[PBEsol+DMFT] Tl2RhF6 (Fm-3m): largest lasting magnetic moment of any d shell in the paramagnetic regime = 0.038 μB, largest instantaneous d-electron local moment = 0.940 μB, quasiparticle mass enhancement = 1.009
[SevenNet-0 (machine-learned potential)] hexagonal potassium hexafluorouranate(IV) (K2UF6) (#189): volume = 16.1 Å3/atom [measured: volume 15.49 Å³/atom (diffraction)]
[PBEsol] SrNiF4 (Cmcm), on the lattice of SrHgF4: largest single-site spin moment (m_max) = 1.728 μB
[HSE06] monoclinic KAgCdS2 (#13): formation enthalpy = -0.75 eV/atom